At the r²SCAN level, the aluminum gallium nitride Al₃GaN₄ (space group Pm3̄m) shows a formation energy of -1.09 eV per atom.

At the revPBE+D3(BJ) level, BaSrSi₂N₄ (space group Cmc2₁) (remark: doubtful: it includes the strain energy of another functional's geometry) shows a formation energy of -1.31 eV per atom.

At the GGA-PBE level, yttrium niobate (space group P2₁) (remark: doubtful: it includes the strain energy of another functional's geometry) shows a formation energy of -3.06 eV per atom.

According to r2SCAN+rVV10, ZrCo₆Si₅Ge (space group P6mm) (remark: doubtful: it includes the strain energy of another functional's geometry) has a formation energy of -0.46 eV per atom.

At the PET-OMat-S (machine-learned potential) level, Ge₃Sn₃N₈ (space group Pm) shows a formation energy of 0.13 eV per atom.

According to GGA-PBE, GeSi₄C (space group P3m1) (remark: doubtful: it includes the strain energy of another functional's geometry) has a formation energy of 0.30 eV per atom.

At the GGA-PBE level, niobium dioxide (space group P6₃/mmc) (remark: doubtful: it includes the strain energy of another functional's geometry) shows a formation energy of -2.26 eV per atom. In experiments on NbO2 (I41/a), the formation enthalpy is -796 kJ/mol (298 K, thermochemical tables).

According to SevenNet-0+D3(BJ) (machine-learned potential), ScIn2Al2N5 (space group R3m) has a formation energy of -0.87 eV per atom.

At the MACE-MPA-0+D3(BJ) (machine-learned potential) level, orthorhombic antimony trioxide (space group Pccn) shows a formation energy of -1.54 eV per atom. As measured, it has a formation enthalpy of -709 kJ/mol, or -1.47 eV/atom (α, orthorhombic).

According to GGA-PBE, the magnesium zinc selenide MgZnSe₂ (space group R3m) has a formation energy of -0.97 eV per atom.

At the r²SCAN level, a sheet of α-SnSe (space group Pnma) (1 layer) (remark: doubtful: it includes the strain energy of another functional's geometry) shows a formation energy of -0.38 eV per atom.

According to PET-OMat-S (machine-learned potential), InGaNAs (space group R3m) has a formation energy of 0.18 eV per atom.

According to GGA-PBE, In₂PAs (space group Cm) has a formation energy of -0.25 eV per atom.

At the r²SCAN level, SnGe₂N₄ (space group P2₁/m) shows a formation energy of 0.00 eV per atom.

According to GGA-PBE, Sn₂GeCSi₄O₁₆ (space group C2) has a formation energy of -2.01 eV per atom.

At the LDA level, C54 TiSi2 (space group Fddd) (remark: doubtful: it includes the strain energy of another functional's geometry) shows a formation energy of -0.61 eV per atom. When it is measured, the formation enthalpy is -42.9 kcal/mol, or -0.62 eV/atom (orthorhombic).

According to GGA-PBEsol, GeSc₂Te₄ (space group I4̄m2) (remark: doubtful: it includes the strain energy of another functional's geometry) has a formation energy of -0.81 eV per atom.

At the GGA-PBE level, Nb₄CN₃ (space group Pm3̄m) shows a formation energy of -1.04 eV per atom.

At the LDA level, SnGeBi₄Se₈ (space group Cm) (remark: doubtful: it includes the strain energy of another functional's geometry) shows a formation energy of -0.37 eV per atom.

According to GGA-PBEsol, NiCuAl2 (space group P4/mmm) has a formation energy of -0.47 eV per atom.

According to MACE-MPA-0 (machine-learned potential), SnGeSi2O8 (space group Pm) has a formation energy of -2.20 eV per atom.

At the r2SCAN+D3(BJ) level, a two-dimensional structure of InGaSSe (space group P6₃mc) (1 layer) shows a formation energy of -0.65 eV per atom.

According to SevenNet-0 (machine-learned potential), SnSiO₄ (space group P2) has a formation energy of -2.07 eV per atom.

According to LDA, rock-salt yttrium arsenide has a formation energy of -1.62 eV per atom. When it is measured, the formation enthalpy is -77.4 kcal/mol (NaCl structure).